* TiF (R3̄m, rhombohedral): SCAN+rVV10 mean atomic volume 13 A^3/atom
* CdCuOS (P4/nmm, tetragonal), -0.75% biaxial strain in the (100) plane: r²SCAN+SOC mean atomic volume 16 A^3/atom
* anti-CdI2-type Ti₂O (P3̄m1, trigonal), -1% uniaxial strain along [1-100]: GFN1-xTB (tight binding) mean atomic volume 12 A^3/atom
* PdSn₂ (Fm3̄m, cubic), -1.5% uniaxial strain along [001]: MS0 mean atomic volume 22 A^3/atom [experimental value: unstrained PdSn2 (I41/acd): volume 21.37 Å³/atom (diffraction)]